Computed values

Formula  Symmetry  Functional  Remark  ΔEf [eV atom⁻¹]  experimental value
Zn₂MgS₂Se  P3m1, #156  PET-MAD-S 1.6 (machine-learned potential)  -  -1.18  -
In₄CuAu  P4/mmm, #123  PET-MAD-S 1.6 (machine-learned potential)  -  -0.18  -
ordered LaY₂Sn₀.₅Si₀.₅C  I4/mmm, #139  PBEsol  -  -0.51  -
ScInAg₂Se₃S  P1, #1  r2SCAN+SOC  doubtful: it includes the strain energy of another functional's geometry  -0.86  -
In₂Y₆O  Fm3̄m, #225  vdW-DF2  -  -0.89  -
Ag₃Ni₂  R3̄m, #166  LDA  doubtful: it includes the strain energy of another functional's geometry  0.31  -
PdYP  F4̄3m, #216  r2SCAN  -  -1.17  -
ordered AgTe₀.₂₅S₁.₇₅  P1, #1  PET-OMat-S (machine-learned potential)  -  0.00  -
Ta₂SrO₆  P4/mmm, #123  RPA@r2SCAN  -  -3.20  -
Hg₆S₂Te₃Se  P1, #1  SCAN  doubtful: it includes the strain energy of another functional's geometry  -0.16  -
LaN  P63/mmc  SCAN+rVV10  -  -1.60  LaN (Fm-3m): formation enthalpy = -316.9 kJ/mol (powder, 298 K, oxide melt solution calorimetry)
KPF6  Fm-3m  PET-MAD-S 1.6 (machine-learned potential)  -  -3.01  KPF6 (phase not stated): formation enthalpy = -2350.6 kJ/mol, or -3.0453 eV/atom
SnIn₂Cu₆Rh₃  C2/m, #12  r2SCAN+D3(BJ)-ATM  -  -0.19  -
ordered TiPtS₃.₅Te₀.₅  Cm, #8  PBEsol  -  -0.82  -
WNb  Cmmm, #65  PET-OMat-S (machine-learned potential)  -  -0.03  -
Bi₂Sr₃Se₄Te₂  R3̄m, #166  rVV10  -  -1.27  -